ZnBa$_2$F$_6$ [P$\bar{3}$m1, trigonal] (uniaxial [0001] strain of +1.5%) was studied in HISS, where its theoretical band gap equals 9.40 eV.
Within BEEF-vdW, ZnLaGe$_3$ [I$\bar{4}$m2, tetragonal] is found to have an atomic volume of 22.0 Å3/atom.
Within PBEsol, Pb5SnTe6 [P-3m1] is found to have a ΔH$_f$ of -0.36 eV per atom.
W$_3$MoZr$_6$ [Amm2, orthorhombic] was studied in PBEsol, where its theoretical band gap equals 0.00 eV.
skippenite (Bi2Se2Te) [R-3m] (+2.4% shear strain between [1-100] and [11-20]) was studied in r2SCAN+rVV10, where its total energy per atom referenced to zero strain equals 1.527 meV/atom and its shear stress equals 0.660 GPa.
AlCs$_2$H$_5$ [P4/mmm, tetragonal] was studied in r²SCAN, where its m$_h$* (harmonic average over directions) equals 1.007 m₀.
Within r²SCAN, PbSrCl$_4$ [R$\bar{3}$m, rhombohedral] (1:1 superlattice) is found to have a ΔH$_f$ of -2.10 eV per atom.
LaSn2 [P-3m1] was studied in r²SCAN, where its DOS near E$_F$ (about ±0.2 eV) equals 0.702 states/eV per atom, its average v$_F$ equals 5.407 10⁵ m/s, its Drude plasma energy ħω_p averaged over directions equals 4.874 eV, its ħω_p,ab equals 5.408 eV, its free-carrier plasma energy in the c direction equals 3.575 eV and its mean ρ$_0$ × λ over crystal directions equals 14.23 10⁻¹⁶ Ω m².
Mo$_2$WSTe$_3$Se$_2$ [Cm, monoclinic] (ε$_{biax}$ = -3% in the (001) plane) was studied in BEEF-vdW, where its theoretical direct band gap equals 1.315 eV.
TaHfSi$_2$C$_4$ [P3m1, trigonal] was studied in WC, where its DOS near E$_F$ (about ±0.2 eV) equals 0.372 states/eV per atom.
Within r²SCAN, In$_2$Na$_4$PSb [Amm2, orthorhombic] (in the Na$_4$Ag$_2$PSb lattice) is found to have a theoretical band gap of 0.00 eV.
AlGa$_4$As$_3$N$_2$ [C2, monoclinic] (pressurized to 4 GPa) was studied in HSE06, where its a equals 11.21 angstrom, its cell length b equals 5.127 angstrom, its c equals 8.027 angstrom, its crystallographic density D$_x$ equals 5.587 g/cc, its average nearest-neighbor distance equals 2.087 angstrom and its minimum first-shell coordination distance d$_{min}$ of Ga equals 1.969 angstrom.
Within PBEsol+D3, Ga7P5Sb2 [R3m] (on the lattice of In7P5Sb2) is found to have a theoretical band gap of 0.00 eV.
AgAuZrMg [F$\bar{4}$3m, cubic] was studied in SevenNet-0 (machine-learned potential) (remark: without LO-TO splitting), where its highest optical phonon frequency at Γ equals 218 1/cm.
Within PET-MAD-S 1.6 (machine-learned potential), Ru$_3$W [P4/mmm, tetragonal] (remark: without LO-TO splitting) is found to have a highest optical phonon frequency at Γ of 205 1/cm.
As measured, ScCuS2 (P3m1) has a volume of 18.40 Å³/atom (diffraction). Within HSE06, ScCuS$_2$ [I$\bar{4}$2d, tetragonal] is found to have an atomic volume of 21.3 Å3/atom.